First-principles data

Compound & Symmetry & Case & Theory & Remark & Result & experiment \\
\hline
ordered Mg0.2Zn0.8S & I-4 & - & GGA-PBEsol & - & elastic modulus C33 98.62 GPa; elastic modulus C44 41.84 GPa; Poisson's ratio (Voigt–Reuss–Hill average) 0.324; longitudinal wave speed cL in a polycrystal 5.529 km s⁻¹; isotropic aggregate VS 2.824 km s⁻¹; Debye temperature (elastic) 347.9 K & - \\
ILi & Fm-3m & - & LDA & doubtful: it includes the strain energy of another functional's geometry & ΔHf -1.51 eV per atom & formation enthalpy = -271 kJ/mol (cubic) \\
TaWSe4 & P-3m1 & As substituting for Se (site 4 of 4), 1 in 24 & LDA & doubtful: it includes the strain energy of another functional's geometry & energy of substitution 1.74 eV & - \\
argutite (GeO2) & - & (110) surface plane, thickness t = 6.3 Å & HSE06@PBE & - & calculated smallest valence-to-conduction band gap at the same k-point 3.446 eV & bulk GeO2 (rutile, P42/mnm): band gap = 4.68 eV \\
GeN4Si2 & Cc & B dopant on a Si site (site 2 of 2), 1 out of 8 & GGA-PBEsol & doubtful & total magnetic moment per cell 1.001 μB & - \\
SnCSi6 & R3m & (11-20) surface, 7.5 Å film & r²SCAN+rVV10 & - & mean density of states in a window of roughly ±0.2 eV centred on EF 0.196 states/eV per atom & - \\
Hf2RhV(110) slab & P4/mmm & thickness t = 4.5 Å & GGA-PBEsol & - & E_vac − EF 3.90 eV & - \\
Se4Te2Ti3 & P-3m1 & P dopant on a Te site, 1 out of 8 & PBE+D3(BJ) & - & energy of substitution 0.52 eV & - \\
Cd2Zn3S4Se & R3m & (11-20) surface, 8.0 Å film & GGA-PBE & - & specific surface energy 0.29 J/m^2 & - \\
ordered Zn0.5Cd1.5SnO4 & Pm & - & GGA-PBE & - & reciprocal of the direction-averaged inverse hole effective mass 2.820 m_0 & - \\
AuCoSi2 & Pmn21 & Cu dopant on an Au site, Cu doping level: 25% & LDA & doubtful: the average over energy may be far from the value at the Fermi level itself, and can even change the other way & mean density of states in a window of roughly ±0.4 eV centred on EF 0.326 states/eV per atom & - \\
GeLi2O3(100) slab & Cmc21 & thickness t = 14.4 Å & HSE06@PBE & - & calculated electronic band gap 5.57 eV & bulk GeLi2O3 (Cmc21): optical gap = 6.0 eV \\
Se2V & P-3m1 & two-dimensional (2D) nanosheet, 5L & LDA & - & calculated electronic band gap 0.00 eV & - \\
Rb2KB2Ta3O12 & Amm2 & - & GGA-PBEsol & - & volume per atom 13.3 A^3/atom & - \\
Ge2Bi3SbTe8 & Pm & sheet, 1 layer & rev-vdW-DF2 & doubtful & cleavage energy 0.33 J/m^2 & - \\
AlAs2In2Sb & Imm2 & - & SevenNet-l3i5 (machine-learned potential) & - & Debye temperature (elastic) 219.4 K & - \\